DFT results

AuIr₂Mg₆ (P3̄m1, trigonal) was studied in PET-OMAD-S (machine-learned potential) (remark: without LO-TO splitting), where its top optical phonon equals 336 cm-1.
Within PET-MAD-S 1.6 (machine-learned potential), Ga₅PAs₄ (I4̄m2, tetragonal) (+1.6% biaxial strain in the (001) plane, other dimensions held) (remark: without LO-TO splitting) is found to have a top optical phonon of 337 cm-1.
CdZn4Te5 (P3m1) (-2% biaxial strain in the (0001) plane) was studied in r²SCAN (remark: without LO-TO splitting), where its top optical phonon equals 205 cm-1.
Within HSE06, Zr2Al (I4/mcm) (remark: without LO-TO splitting) is found to have a top optical phonon of 363 cm-1.
In₆NP₄As (P3m1, trigonal) (at 2 GPa) was studied in optPBE-vdW (remark: without LO-TO splitting), where its top optical phonon equals 473 cm-1.
Within optB88-vdW, RuPdAs (F-43m) (remark: without LO-TO splitting) is found to have a top optical phonon of 229 cm-1.
Within LDA, GeSbTe₃ (R3m, rhombohedral) (remark: without LO-TO splitting) is found to have a top optical phonon of 182 cm-1.
CuMn₂Si (P4/mmm, tetragonal) was studied in GGA-PBEsol (remark: without LO-TO splitting), where its top optical phonon equals 338 cm-1.
Within r²SCAN, wolframite-type VInO₄ (P2/c, monoclinic) (-0.75% biaxial strain in the (100) plane) (remark: without LO-TO splitting) is found to have a top optical phonon of 831 cm-1. When unstrained VInO4 (Cmcm) is measured, the highest zone-centre phonon is 918 cm⁻¹ (Raman).
Within r2SCAN+D3(BJ), LaHF₂ (R3m, rhombohedral) (remark: without LO-TO splitting) is found to have a top optical phonon of 1278 cm-1.
Within r²SCAN, Si₂Ge₃C (Imm2, orthorhombic) (at 5 GPa) (remark: without LO-TO splitting) is found to have a top optical phonon of 683 cm-1.
Within PET-OMat-S (machine-learned potential), CGe₅Si₂ (Pmm2, orthorhombic) (remark: without LO-TO splitting) is found to have a top optical phonon of 563 cm-1.
RbIn4I5 (I4/m) (+0.75% biaxial strain in the (001) plane) was studied in HSE06 (remark: without LO-TO splitting), where its top optical phonon equals 98 cm-1.
Bi₂PdLa (P4/nmm, tetragonal) was studied in r²SCAN (remark: without LO-TO splitting), where its top optical phonon equals 135 cm-1.
chalcopyrite SnZnSb₂ (+1.5% biaxial strain in the (110) plane) was studied in GGA-PBEsol (remark: without LO-TO splitting), where its top optical phonon equals 197 cm-1.
Al4AsSbBi2 (P2/m) (at 2 GPa) was studied in HSE06 (remark: without LO-TO splitting), where its top optical phonon equals 288 cm-1.
Within r2SCAN+D3(BJ), HfSnSe4 (P2/m) (remark: without LO-TO splitting) is found to have a top optical phonon of 238 cm-1.
Within SevenNet-l3i5 (machine-learned potential), NbTaSnO₆ (Cm, monoclinic) (-0.5% biaxial strain in the (001) plane) (remark: without LO-TO splitting) is found to have a top optical phonon of 798 cm-1.
Hf₂Si (I4/mcm, tetragonal) (+2.4% biaxial strain in the (001) plane) was studied in r²SCAN (remark: without LO-TO splitting), where its top optical phonon equals 345 cm-1.
Within r²SCAN, Pd₈Te (I4/mmm, tetragonal) (-1% uniaxial strain along [001]) (remark: without LO-TO splitting) is found to have a top optical phonon of 184 cm-1.
orthorhombic SiS₂ (Ibam, orthorhombic) (-1.5% uniaxial strain along [100]) was studied in rVV10 (remark: without LO-TO splitting), where its top optical phonon equals 589 cm-1. Measurements on unstrained SiS2 (bulk chain structure of edge-sharing tetrahedra, Ibam) find a highest zone-centre phonon of 630 cm⁻¹ (Raman).
WV₂HfN₄ (Pmm2, orthorhombic) was studied in SevenNet-0 (machine-learned potential) (remark: doubtful: it relaxed to a cell whose proportions differ from the given one's by over 8%; without LO-TO splitting), where its top optical phonon equals 723 cm-1.
YAlO3 (Imma) (-3% uniaxial strain along [100]) was studied in r2SCAN+D3(BJ) (remark: without LO-TO splitting), where its top optical phonon equals 819 cm-1.
cubic TiS2 (Fd-3m) (-2.25% biaxial strain in the (110) plane, other dimensions held) was studied in PET-MAD-S 1.6+D3(BJ) (machine-learned potential) (remark: without LO-TO splitting), where its top optical phonon equals 417 cm-1.
Within r²SCAN, CaBe2P2 (P-3m1) (remark: without LO-TO splitting) is found to have a top optical phonon of 528 cm-1.
Within GGA-PBEsol, PdRb₂F₅ (P4/mmm, tetragonal) (+2.4% biaxial strain in the (100) plane) (remark: without LO-TO splitting) is found to have a top optical phonon of 539 cm-1.
Within HSE06, hexagonal WC (P6̄m2, hexagonal) (+0.8% uniaxial strain along [0001]) (remark: without LO-TO splitting) is found to have a top optical phonon of 640 cm-1.
Within PET-OMAD-S (machine-learned potential), CdZn5Se3Te3 (P3m1) (remark: without LO-TO splitting) is found to have a top optical phonon of 227 cm-1.
Pt₅Mg (Cmmm, orthorhombic) (+0.75% uniaxial strain along [100]) was studied in EAM (force field) (remark: without LO-TO splitting), where its top optical phonon equals 372 cm-1.
Within PET-OMat-S (machine-learned potential), MnPb₂TeO₆ (Fm3̄m, cubic) (on the lattice of Ba2MnTeO6) (remark: without LO-TO splitting) is found to have a top optical phonon of 637 cm-1.
CaCoSn (P4/nmm) was studied in MACE-MPA-0 (machine-learned potential) (remark: without LO-TO splitting), where its top optical phonon equals 209 cm-1.
Within r²SCAN, Al₃PO₇ (R3m, rhombohedral) (remark: without LO-TO splitting) is found to have a top optical phonon of 1194 cm-1.